First-principles data

According to PBE, Ga2NP in P-4m2 (-3.6% uniaxial strain along [100]) has a lattice constant c of 5.106 Å, a density of 4.882 g/cm³, a mean distance to the nearest neighbour of 2.107 Å, a shortest distance from P to its first shell of neighbours of 2.293 Å, a longest distance from P to its first shell of neighbours of 2.306 Å and a mean transverse strain of 0.859 %. According to PBEsol, Ni3Au3Sn2 in R-3m (+0.75% biaxial strain in the (11-20) plane) has a lattice constant c of 23.79 Å, a density of 13.11 g/cm³, a mean distance to the nearest neighbour of 2.585 Å, a shortest distance from Sn to its first shell of neighbours of 2.486 Å, a longest distance from Sn to its first shell of neighbours of 2.902 Å and a strain normal to the (11-20) plane of -1.110 %. According to PBE, InCrO3 in R3c (+2% biaxial strain in the (10-10) plane) has a lattice constant c of 14.13 Å, a density of 6.192 g/cm³, a mean distance to the nearest neighbour of 2.029 Å, a shortest distance from O to its first shell of neighbours of 1.993 Å, a longest distance from O to its first shell of neighbours of 2.310 Å and a strain normal to the (10-10) plane of -1.631 %. According to PBEsol, Cs2SbCl6 in I41/amd (-3% biaxial strain in the (100) plane) has a lattice constant c of 20.01 Å, a density of 3.741 g/cm³, a mean distance to the nearest neighbour of 2.739 Å, a shortest distance from Cs to its first shell of neighbours of 3.514 Å, a longest distance from Cs to its first shell of neighbours of 3.709 Å and a strain normal to the (100) plane of 2.589 %. In the lab, unstrained Cs2SbCl6 (I41/amd) shows a = 10.465, c = 21.009 Å (powder neutron diffraction). According to PBEsol, Cs2Pt in P63/mmc has a lattice constant c of 7.679 Å and a density of 7.194 g/cm³. At the PBE level, Na3NbO8 in I-42m (remark: doubtful) shows a lattice constant c of 8.111 Å. According to PBEsol, infinite-layer CaFeO2 in P4/mmm has a lattice constant c of 3.155 Å, a density of 4.693 g/cm³ and a mean distance to the nearest neighbour of 2.037 Å. Experimentally, CaFeO2 (P4/mmm) has a = 3.891, c = 3.354 Å (diffraction). According to r2SCAN, Pb2ZrTiO6 in I4mm (remark: doubtful) has a lattice constant c of 8.365 Å. According to PBEsol, AuAg9In2 in P4/mmm (+1.2% biaxial strain in the (100) plane) has a lattice constant c of 12.30 Å, a density of 11.03 g/cm³, a mean distance to the nearest neighbour of 2.879 Å, a shortest distance from Au to its first shell of neighbours of 2.850 Å, a longest distance from Au to its first shell of neighbours of 2.924 Å and a strain normal to the (100) plane of -1.504 %. According to PBEsol, ScIn2GaO6 in R3 (+2% uniaxial strain along [1-100]) has a lattice constant c of 14.12 Å, a density of 6.259 g/cm³, a mean distance to the nearest neighbour of 2.030 Å, a shortest distance from Sc to its first shell of neighbours of 2.041 Å, a longest distance from Sc to its first shell of neighbours of 2.204 Å and a mean transverse strain of -0.713 %. At the PBEsol level, NbMoRu2 in P4/mmm (-0.75% biaxial strain in the (100) plane) shows a lattice constant c of 7.324 Å, a density of 10.98 g/cm³, a mean distance to the nearest neighbour of 2.689 Å, a shortest distance from Ru to its first shell of neighbours of 2.659 Å, a longest distance from Ru to its first shell of neighbours of 2.862 Å and a strain normal to the (100) plane of 0.677 %. At the PBEsol level, Hf2GeSiO8 in I-4 (-2.4% biaxial strain in the (110) plane) shows a lattice constant c of 10.15 Å, a density of 8.407 g/cm³, a mean distance to the nearest neighbour of 1.776 Å, a shortest distance from Ge to its first shell of neighbours of 1.762 Å, a longest distance from Ge to its first shell of neighbours of 1.770 Å and a strain normal to the (110) plane of 2.214 %. At the PBE level, Sn3Ge4C in P3m1 (-0.75% biaxial strain in the (10-10) plane) shows a lattice constant c of 13.57 Å, a density of 5.562 g/cm³, a mean distance to the nearest neighbour of 2.406 Å, a shortest distance from Ge to its first shell of neighbours of 2.032 Å, a longest distance from Ge to its first shell of neighbours of 2.678 Å and a strain normal to the (10-10) plane of 0.448 %. According to PBEsol, InGaAl2P4 in R3m (-0.75% biaxial strain in the (10-10) plane) has a lattice constant c of 38.35 Å, a density of 3.525 g/cm³, a mean distance to the nearest neighbour of 2.370 Å, a shortest distance from Al to its first shell of neighbours of 2.339 Å, a longest distance from Al to its first shell of neighbours of 2.391 Å and a strain normal to the (10-10) plane of 0.532 %. According to PBEsol, CaIn2 in P63/mmc (+0.5% biaxial strain in the (10-10) plane) has a lattice constant c of 7.676 Å, a density of 5.660 g/cm³, a mean distance to the nearest neighbour of 3.007 Å, a shortest distance from Ca to its first shell of neighbours of 3.212 Å, a longest distance from Ca to its first shell of neighbours of 3.838 Å and a strain normal to the (10-10) plane of -0.301 %. When unstrained CaIn2 (CaIn2 type, P63/mmc) is measured, a = 4.9, c = 7.75 Å. According to PBE+D3(BJ), AlB3N4 in P-6m2 (remark: doubtful) has a lattice constant c of 13.41 Å.